DFT results

Cu2MoO5 (#88) by r²SCAN → maximum local magnetic moment 0.60 μ_B, J_s 0.00 T, energy of the lowest non-ferromagnetic order relative to the ferromagnetic state -18 meV per magnetic atom
Cu5AlO4 (#2) by r²SCAN → maximum local magnetic moment 0.60 μ_B, J_s 0.00 T, magnitude of the spin polarisation of the Fermi-level density of states 4 %, energy of the lowest non-ferromagnetic order relative to the ferromagnetic state -37 meV per magnetic atom
LiBC2O6 (#5) by HSE → calculated band-gap energy 7.9 eV
Ni3Te4(101) surface (#12), without spin polarization by r²SCAN+rVV10 → workfunction 4.7 eV
Er2Mn2O7 (#227) by r²SCAN+U (remark: 4f moments left out) → maximum local magnetic moment 2.70 μ_B, J_s 0.59 T, energy of the lowest non-ferromagnetic order relative to the ferromagnetic state 5 meV per magnetic atom [expt.: saturation moment per atom 1.718 μB (polycrystal, 2 K, magnetisation to 7 T)]
AgTaSb2Te6 (P-1) by r²SCAN+rVV10 → atomic volume 30 A^3/atom
SrMg4O5 (#79) by r²SCAN+rVV10 → calculated band-gap energy 4.4 eV
FeO(100) surface (#131) by r²SCAN → workfunction 4.4 eV [expt.: FeO (NaCl type, Fm-3m): work function 3.85 eV]
CaV4CoInSi (#51) by r²SCAN (remark: the magnetic order is undecided) → magnetic moment 0.0 μB per atom
SrCdAlF7 (#62) by r²SCAN+rVV10 → atomic volume 13 A^3/atom
LiFe3Hf2V2O12 (#146) by r²SCAN+U → calculated band-gap energy 0.4 eV
La3Ag3Al2 (#11) by r²SCAN (remark: the magnetic order is undecided) → maximum local magnetic moment 0.15 μ_B, J_s 0.02 T, magnitude of the spin polarisation of the Fermi-level density of states 2 %, energy of the lowest non-ferromagnetic order relative to the ferromagnetic state 0.0 meV per magnetic atom
LaMgNiN3 (#11) by r²SCAN → maximum local magnetic moment 1.01 μ_B, J_s 0.00 T, energy of the lowest non-ferromagnetic order relative to the ferromagnetic state -84 meV per magnetic atom
Hf2Ti5(10-17) surface (#166) by r²SCAN → workfunction 3.3 eV
Zn3InAlN4 (#61) by r²SCAN → calculated minimum direct band gap 0.40 eV
V5Al2C3 (#166) by r²SCAN → modulus of rigidity 152 GPa, Young's modulus 364 GPa